DFT results

Task: estimate the r2SCAN result for HfCo3B2 (P6/mmm).
Answer: volume 10 A^3/atom
When it is measured, the volume is 10.27 Å³/atom (diffraction).

Task: estimate the HSE06 result for Ba3Ga3NbSi2O14 (P321).
Answer: volume 14 A^3/atom

Task: estimate the r²SCAN+rVV10 result for CuGeAsS (Pca21).
Answer: volume 20 A^3/atom

Task: estimate the r2SCAN result for Hg3BeSe4 (I-42m).
Answer: volume 26 A^3/atom

Task: estimate the r²SCAN+U result for BaCo2(PO4)2 (P-3).
Answer: volume 15 A^3/atom
In experiments on BaCo2(PO4)2 (P-3), the volume is 15.01 Å³/atom (diffraction).

Task: estimate the r2SCAN result for Zr5AlPb2 (I4/mcm).
Answer: volume 22 A^3/atom

Task: estimate the r2SCAN result for LuZnSn (P63/mmc).
Answer: volume 22 A^3/atom

Q: What does r2SCAN give for In2W3O12 (Pbcn)?
A: The volume is 19 A^3/atom.
Experimentally, In2W3O12 (Pbcn) has a volume of 18.38 Å³/atom (diffraction).

Q: What does r2SCAN give for Y2Nb2C3 (C2/m)?
A: The volume is 16 A^3/atom.

Task: estimate the r2SCAN result for ZrPd7 (P4/mmm).
Answer: volume 15 A^3/atom

Q: What does r2SCAN give for NbCrSi (P-62m)?
A: The volume is 15 A^3/atom.

Task: estimate the r²SCAN+rVV10 result for NaBa2O (Cmme).
Answer: volume 44 A^3/atom

Q: What does rev-vdW-DF2 give for Mg2Al2TeSe4 (P-3m1)?
A: The volume is 25 A^3/atom.

Q: What does r2SCAN give for fergusonite YNbO4?
A: The volume is 12 A^3/atom.
In experiments on it, the volume is 12.22 Å³/atom (diffraction).

Q: What does r2SCAN give for Sm9Ga4 (I4/m)?
A: The volume is 28 A^3/atom.
When Sm9Ga4 (I4/m) is measured, the volume is 27.86 Å³/atom (diffraction).

Q: What does r2SCAN give for Nd2MnGa6 (Fm-3m)?
A: The volume is 19 A^3/atom.

Task: estimate the HSE06 result for NaTi2(AsO4)3 (R-3c).
Answer: volume 14 A^3/atom

Q: What does r2SCAN give for Rh4GaGe3 (R3)?
A: The volume is 14 A^3/atom.

Q: What does r²SCAN+U give for CaV2(AsO4)2F2 (C2)?
A: The volume is 13 A^3/atom.

Q: What does r2SCAN give for Ba3CuZn3 (C2/m)?
A: The volume is 31 A^3/atom.

Task: estimate the r²SCAN+rVV10 result for stephanite (Ag5SbS4).
Answer: volume 21 A^3/atom
As measured, it has a volume of 20.87 Å³/atom (diffraction).

Task: estimate the r2SCAN result for YCrB4 (Pbam) (no spin).
Answer: volume 10 A^3/atom
In the lab, YCrB4 (Pbam) shows a volume of 9.87 Å³/atom (diffraction).

Q: What does r²SCAN+rVV10 give for CoSeBr (Pmmn)?
A: The volume is 21 A^3/atom.

Q: What does r2SCAN give for Pr6N5 (C2/m)?
A: The volume is 20 A^3/atom.

Q: What does PBEsol give for Sc3PtCu2 (P-3m1)?
A: The volume is 17 A^3/atom.

Task: estimate the r2SCAN result for SrNb4O6 (P4/mmm).
Answer: volume 13 A^3/atom

Task: estimate the r2SCAN result for pyrochlore Lu2Sn2O7.
Answer: volume 12 A^3/atom

Q: What does r²SCAN+D4 give for Sb8Se3 (R-3m)?
A: The volume is 29 A^3/atom.

Task: estimate the PBEsol result for In5Bi3 (I4/mcm).
Answer: volume 28 A^3/atom

Task: estimate the r²SCAN+rVV10 result for Sc2N (R-3m).
Answer: volume 16 A^3/atom

Q: What does r2SCAN give for NaLaSe2 (R-3m)?
A: The volume is 28 A^3/atom.

Task: estimate the HSE06 result for AgCdAlTe3 (C222).
Answer: volume 32 A^3/atom